First-principles data

Mn3Ga (P63/mmc) | DFT (LDA) | density of electronic states g(E) within roughly 0.2 eV on either side of the Fermi level 1.473 states/eV per atom | spin polarisation of the electronic states near the Fermi level 44.55 % | largest on-site spin moment 0.758 μ_B | magnetocrystalline anisotropy energy (positive for an easy axis) -0.148 meV per atom | Ku -2.169 MJ/m³ | orbital contribution to the magnetic moment of the most magnetic element 0.002 μ_B [lab value: Mn3Ga (D0_22, I4/mmm): ordered moment 3.29 μB (for Mn, 2b site, total magnitude, tilted 21 deg from c-axis, neutron diffraction), magnetic anisotropy constant 1 MJ/m³ (298 K)]
AlPt2Mn (Cmmm), ε_biax = +3% in the (010) plane, all other strains zero | WC (remark: not the ground state) | density of electronic states g(E) within roughly 0.2 eV on either side of the Fermi level 0.397 states/eV per atom | average Fermi velocity 5.261 10⁵ m/s | spin polarisation of the electronic states near the Fermi level 1.45 % | largest on-site spin moment 3.847 μ_B
SnInPd2 (P4/mmm) | DFT-HSE06 | density of electronic states g(E) within roughly 0.2 eV on either side of the Fermi level 0.309 states/eV per atom
Sc3Pt4Zn2 (C2/m) | vdW-DF | density of electronic states g(E) within roughly 0.2 eV on either side of the Fermi level 0.485 states/eV per atom
MnLiAs (P4/nmm), in the CrMnAs lattice | revTPSS | density of electronic states g(E) within roughly 0.2 eV on either side of the Fermi level 0.621 states/eV per atom | spin polarisation of the electronic states near the Fermi level -32.34 % | largest on-site spin moment 3.671 μ_B [lab value: unstrained MnLiAs (tetragonal, antiferromagnetic, P4/nmm): ordered moment 3.72 μB (for Mn, 1.6 K, neutron powder diffraction)]
Mg5Sn3 (P4/mmm) | MS2 | density of electronic states g(E) within roughly 0.2 eV on either side of the Fermi level 0.412 states/eV per atom
SnNb (I4/mmm), uniaxial ε_[001] = +1.6%, ε⊥ = 0 | DFT-r2SCAN | density of electronic states g(E) within roughly 0.2 eV on either side of the Fermi level 0.683 states/eV per atom | average Fermi velocity 3.626 10⁵ m/s | energy relative to the unstrained structure 3.156 meV per atom | applied uniaxial stress (σ > 0 for tension) 2.996 GPa
Ga2Ag3Ti5 (P3m1) | DFT-PBEsol | density of electronic states g(E) within roughly 0.2 eV on either side of the Fermi level 0.826 states/eV per atom | spin polarisation of the electronic states near the Fermi level -9.16 % | largest on-site spin moment 0.297 μ_B